DFT results

With HSE06, we obtain for Sr7Ag7CuCd(AsO4)8 (Cm) a heat of formation of -1.63 eV atom⁻¹.

With r2SCAN+rVV10, we obtain for the (101) surface of Cu2GaBTe4 (I-4) an E_surf of 0.55 J m⁻².

Calculations on Al2In6N10SnZn (No. 1) with r²SCAN yield a V/N of 14.0 Å3/atom.

With HSE06, we obtain for IrNbO48Sr6Ti4V12 (No. 1) a computed bandgap energy of 2.05 eV.

Calculations on B2O5Th (No. 14) (ion: Cu, by: interstitial, directions: 1) with r2SCAN (on a learned potential's structures, which DFT didn't relax again where its forces were small, with any size correction from that potential's own relaxations) yield a diffusion barrier of interstitial copper along the most favourable path of 2.96 eV.

Calculations on Zn(SH)2 (Fdd2) with r²SCAN (remark: no self-trapped carrier was found) yield a stabilisation energy of the self-trapped hole relative to the delocalised hole of 0.00 eV.

With r²SCAN, we obtain for MgCoSnO4 (Imma) a max. atomic moment of 2.48 Bohr magnetons, a magnetic polarization J of 0.00 T and a FM stabilisation energy against the most favourable competing order of -12 meV per magnetic atom.

With r²SCAN, we obtain for Mg2ReN3 (C2/m) a heat of formation of -0.68 eV atom⁻¹.

Calculations on CdN6Sn3Zn2 (No. 5) with the study of doping limits (r2SCAN+rVV10, against HSE06's band edges) yield an n-type doping limit (E_CBM − E_F) of -1.63 eV and a p-type Fermi level limit above E_v of 1.40 eV.

Calculations on CaO6SrZr2 (No. 148) with r²SCAN yield a modulus of rigidity of 57 GPa and a Young modulus of 149 GPa.

Calculations on the CoFe3(111) surface (No. 123) with r²SCAN yield an E_surf of 2.65 J m⁻².

Calculations on HfN4Zr4 (No. 87) with r²SCAN yield a V/N of 13.3 Å3/atom.

Calculations on H6Rb2SiZn (No. 166) with DD-RSH-CAM with spin-orbit coupling yield a computed bandgap energy of 6.00 eV.

With r²SCAN, we obtain for InMnNi2 (No. 225) a max. atomic moment of 3.85 Bohr magnetons, a magnetic polarization J of 1.03 T, an absolute value of the spin polarization at E_F of 58 % and a FM stabilisation energy against the most favourable competing order of 31 meV per magnetic atom. Experimentally, InMnNi2 (Fm-3m) has an ordered moment of 3.7 μB (for Mn, 15 K, XMCD) and a saturation moment per atom of 1.085 μB (low-temperature magnetization).

Calculations on HfLaN2 (No. 194) with r²SCAN yield a theoretical density of 9.80 g/cc, an energy relative to the most stable decomposition products of 159 meV atom⁻¹, an atomization energy per atom of 6.59 eV atom⁻¹ and an electronic density of states at the Fermi level N(E_F) of 0.34 per eV per atom.

Calculations on AlCuN4SiZr (No. 7) with r²SCAN yield a theoretical density of 4.85 g/cc, an energy relative to the most stable decomposition products of 142 meV atom⁻¹ and an atomization energy per atom of 5.79 eV atom⁻¹.

Calculations on the Ca7In2O10(103) surface (No. 2) with r²SCAN yield an E_surf of 0.73 J m⁻².

Calculations on CuHgPS2Si (No. 12) with HSE06 yield a heat of formation of -0.30 eV atom⁻¹.

With r²SCAN, we obtain for La4NaPd15 (No. 123) a modulus of rigidity of 42 GPa and a Young modulus of 113 GPa.

With r²SCAN, we obtain for PoO2 (Fm-3m) a theoretical density of 9.87 g/cc, an energy relative to the most stable decomposition products of 73 meV atom⁻¹ and an atomization energy per atom of 3.63 eV atom⁻¹. Experimentally, PoO2 (Fm-3m) has a density of 8.9 g/cm³.

With HSE06+D3, we obtain for NaPSn (No. 160) a heat of formation of -0.36 eV atom⁻¹.

With r²SCAN, we obtain for Ba3CaMgN6Si2 (No. 9) a modulus of rigidity of 33 GPa and a Young modulus of 87 GPa.

Calculations on Br12SiZr6 (No. 148) with r2SCAN+rVV10 yield a theoretical density of 4.93 g/cc, an energy relative to the most stable decomposition products of 88 meV atom⁻¹ and an atomization energy per atom of 4.52 eV atom⁻¹.

Calculations on an isolated Se impurity in Ti3P-type GeTa3 with r²SCAN yield a solution energy of Se on the Ge site of -0.92 eV, a Ge-site substitutional solution enthalpy of Se at solute saturation of 0.70 eV, a volume change per Se atom substituting for Ge of -0.7 Å3 and a solute–vacancy binding energy of Se substituting for Ge of 0.62 eV.